## Mo₃WCr₉ (#160)
DFT-HSE06 results
calculated band gap: 0.00 eV

## VCr₄Al, (101) thin film, ≈8 Å thick, Cr → W substitution at the outermost Cr sites
DFT-HSE06 results
calculated band gap: 0.00 eV

## KAsF6 (C2/m), (010) surface, 15.4 Å film
DFT-HSE06 results
calculated band gap: 8.30 eV

## YZnGa₃, (100) thin film, ≈8 Å thick, Ga → Sn substitution at the outermost Ga sites
HSEsol results
calculated band gap: 0.00 eV

## LaO₃(001) slab (#63), 4.2 Å thin film
DFT-PBEsol results
calculated band gap: 0.78 eV

## BaZnSe₂ (#84)
DFT-HSE06 results
calculated band gap: 2.86 eV

## BaCrO4 (Cmcm), (001) surface, 11.9 Å film
DFT-HSE06 results
calculated band gap: 4.01 eV
experimental value: bulk BaCrO4 (Pnma): band gap = 2.63 eV

## Mg₈LaSb₆(10-11) slab (#148), 13.3 Å thin film
DFT-HSE06 results
calculated band gap: 0.00 eV

## Sr₃BeN₂O(110) slab (#123), 7.9 Å thin film
DFT-HSE06 results
calculated band gap: 1.69 eV

## ScBi2S4Cl (C2/m), (010) surface, 3.9 Å film
HISS results
calculated band gap: 3.63 eV

## CdInSbS(11-20) slab (#160), 8.8 Å thin film
DFT-HSE06 results
calculated band gap: 1.83 eV

## InSn₃Bi(100) slab (#11), 7.7 Å thin film
HSE12s+SOC results
calculated band gap: 0.00 eV

## beta-MoNi₄(100) slab, 11.3 Å thin film
OFR2 results
calculated band gap: 0.00 eV
experimental value: bulk MoNi4 (I4/m): band gap = 0 eV (metallic, no gap)

## SrCaSe4 (P4/nbm)
mBEEF results
calculated band gap: 1.24 eV

## ScCuSeS (#8)
DFT-PBEsol results
calculated band gap: 0.63 eV

## CaNb₂Ru₃ (#123)
DFT-HSE06 results
calculated band gap: 0.00 eV

## GaCl (#12)
DFT (LDA) results
calculated band gap: 0.35 eV

## LaTaO₄ (#15)
DD-RSH-CAM results
calculated band gap: 6.71 eV

## InGa₄N₄Sb (#44)
DFT-HSE06 results
calculated band gap: 0.00 eV

## MgGa₅(110) slab (#12), 11.0 Å thin film
DFT-HSE06 results
calculated band gap: 0.00 eV

## CsRbPdSe₂ (#44)
DFT-HSE06 results
calculated band gap: 1.81 eV

## Al5As4P (I-4)
DFT-r2SCAN results
calculated band gap: 1.81 eV

## InTaOBr4 (C2), sheet, 4 layers
HSEsol+SOC results
calculated band gap: 1.48 eV

## Mg₆MnGa₂(10-10) slab (#189), 20.8 Å thin film
DFT-r2SCAN results
remark: not the ground state
calculated band gap: 0.00 eV

## Rb₂CuAuBr₆ (#139)
DFT-HSE06 results
calculated band gap: 1.28 eV

## SrSn₂Ge₂ (#164)
DFT-HSE06 results
calculated band gap: 0.00 eV

## SnGeO4 (I41md)
DFT-HSE06 results
calculated band gap: 3.15 eV

## GdMn₂Si₂(100) slab (#139), 7.7 Å thin film
DFT-HSE06 results
calculated band gap: 0.00 eV

## Sc₄Zn(101) slab (#139), 9.6 Å thin film
GAM results
calculated band gap: 0.00 eV

## RuCo6Zn (P4/mmm)
PBEsol+DMFT results
calculated band gap: 0.00 eV

## HfPdCuSi₂ (#119)
HSE12s results
calculated band gap: 0.00 eV

## CsRb4I5 (R-3m)
DFT (LDA) results
calculated band gap: 3.45 eV